{"compound": "tetragonal CoTi5", "space_group": "P4/mmm, tetragonal", "method": "AM05", "net magnetization [Bohr magnetons per atom]": 0.03}
{"compound": "rhombohedral NiPt", "space_group": "R-3m, rhombohedral", "method": "PBEsol", "net magnetization [Bohr magnetons per atom]": 0.48, "observed": "NiPt (disordered, Fm-3m): saturation moment per atom = 0.25 μB (disordered, vibrating sample magnetometer)"}
{"compound": "orthorhombic CuO", "space_group": "Pca21, orthorhombic", "system": "on the lattice of SnO", "method": "r2SCAN", "net magnetization [Bohr magnetons per atom]": 0.45}
{"compound": "CsCl-type MnPd", "system": "-2.4% biaxial strain in the (001) plane", "method": "PBEsol", "remark": "not the ground state", "net magnetization [Bohr magnetons per atom]": 2.22}
{"compound": "tetragonal Fe2MnPt3", "space_group": "P4/mmm, tetragonal", "method": "PBEsol", "remark": "not the ground state", "net magnetization [Bohr magnetons per atom]": 1.83}
{"compound": "tetragonal O5Pr2S2Sn2", "space_group": "I4/mmm, tetragonal", "method": "MS0", "net magnetization [Bohr magnetons per atom]": 0.36}
{"compound": "tetragonal Cu4Sc3Ti", "space_group": "P4/mmm, tetragonal", "method": "SOGGA", "net magnetization [Bohr magnetons per atom]": 0.11}
{"compound": "tetragonal Co2NbRu", "space_group": "P4/mmm, tetragonal", "system": "on the lattice of VRuCo2", "method": "LDA (VWN)", "net magnetization [Bohr magnetons per atom]": 0.00}
{"compound": "cubic Mn3Pt", "space_group": "Pm-3m, cubic", "system": "+3% biaxial strain in the (110) plane", "method": "WC", "net magnetization [Bohr magnetons per atom]": 0.56}
{"compound": "Cr2CSn", "space_group": "P63/mmc", "method": "HSE06", "net magnetization [Bohr magnetons per atom]": 1.50}
{"compound": "monoclinic Fe2I6Pb", "space_group": "C2/m, monoclinic", "method": "optB88-vdW", "net magnetization [Bohr magnetons per atom]": 0.89}
{"compound": "Sc5Co4Ni", "space_group": "P4/mmm", "system": "+2.4% uniaxial strain along [100]", "method": "r2SCAN", "net magnetization [Bohr magnetons per atom]": 0.12}
{"compound": "NiPSe3", "space_group": "C2/m", "system": "+2.4% biaxial strain in the (001) plane", "method": "LDA", "remark": "not the ground state", "net magnetization [Bohr magnetons per atom]": 0.19}
{"compound": "orthorhombic MnO3Sr2", "space_group": "Immm, orthorhombic", "method": "HSE06", "remark": "doubtful: the k-mesh, or the interpolation on it, may be too coarse", "net magnetization [Bohr magnetons per atom]": 0.61}
{"compound": "FeMn2Pt", "space_group": "P4/mmm", "method": "PBEsol", "remark": "doubtful", "net magnetization [Bohr magnetons per atom]": 0.28}
{"compound": "rhombohedral CoO3Ta", "space_group": "R-3, rhombohedral", "system": "on the lattice of CoVO3", "method": "r2SCAN", "net magnetization [Bohr magnetons per atom]": 0.40}
{"compound": "tetragonal AlCo2Si", "space_group": "P4/mmm, tetragonal", "method": "LDA (VWN)", "net magnetization [Bohr magnetons per atom]": 0.21}
{"compound": "L12 FePt3", "space_group": "Pm-3m, cubic", "system": "-1.5% uniaxial strain along [110]", "method": "mBEEF", "remark": "not the ground state", "net magnetization [Bohr magnetons per atom]": 1.10, "observed": "unstrained Fe0.25Pt0.75 (alloy, Fm-3m): saturation moment per atom = 0.94 μB (4.2 K, magnetization)"}
{"compound": "monoclinic FeOP", "space_group": "P21/c, monoclinic", "method": "HSE06", "net magnetization [Bohr magnetons per atom]": 0.33}
{"compound": "rhombohedral AuCa2Co3", "space_group": "R-3m, rhombohedral", "system": "-1% biaxial strain in the (10-10) plane", "method": "LDA", "net magnetization [Bohr magnetons per atom]": 0.61}
{"compound": "cubic Co2Yb", "space_group": "Fd-3m, cubic", "system": "+1% biaxial strain in the (001) plane", "method": "PBEsol+SOC", "remark": "4f moments left out", "net magnetization [Bohr magnetons per atom]": 0.82}
{"compound": "Mg2EuAs2", "space_group": "P-3m1", "system": "-1.5% biaxial strain in the (0001) plane", "method": "LDA", "net magnetization [Bohr magnetons per atom]": 1.39}
{"compound": "W2CrFe", "space_group": "Fm-3m", "system": "on the lattice of Ta2CrFe", "method": "WC", "remark": "doubtful: the run may have ended in a false, metastable or unconverged electronic or spin state", "net magnetization [Bohr magnetons per atom]": 0.00}
{"compound": "tetragonal CaCu3Ti2", "space_group": "P4/mmm, tetragonal", "method": "HSE06", "net magnetization [Bohr magnetons per atom]": 0.41}
{"compound": "D022 Pd3V", "system": "-1% biaxial strain in the (001) plane", "method": "HSE06", "remark": "doubtful: the run may have ended in a false, metastable or unconverged electronic or spin state", "net magnetization [Bohr magnetons per atom]": 0.29}
{"compound": "cubic Co2GaTa", "space_group": "Fm-3m, cubic", "method": "HSE06", "net magnetization [Bohr magnetons per atom]": 0.50}
{"compound": "monoclinic MoO2Sn", "space_group": "C2/m, monoclinic", "method": "MS0", "net magnetization [Bohr magnetons per atom]": 0.00}
{"compound": "tetragonal FGdTe", "space_group": "P4/nmm, tetragonal", "method": "PBEsol+U", "net magnetization [Bohr magnetons per atom]": 2.33}
{"compound": "cubic Co2HfIn", "space_group": "Fm-3m, cubic", "method": "optB86b-vdW", "net magnetization [Bohr magnetons per atom]": 0.26}
{"compound": "tetragonal Fe5W3", "space_group": "P4/mmm, tetragonal", "method": "LDA (VWN)", "net magnetization [Bohr magnetons per atom]": 1.13}
{"compound": "tetragonal CsLiMnTe2", "space_group": "I-4m2, tetragonal", "system": "+0.8% biaxial strain in the (001) plane", "method": "PBEsol", "remark": "not the ground state", "net magnetization [Bohr magnetons per atom]": 1.00}
{"compound": "rhombohedral Al3PdTi2", "space_group": "R-3m, rhombohedral", "system": "on the lattice of Zr2PdAl3", "method": "PBEsol", "net magnetization [Bohr magnetons per atom]": 0.30}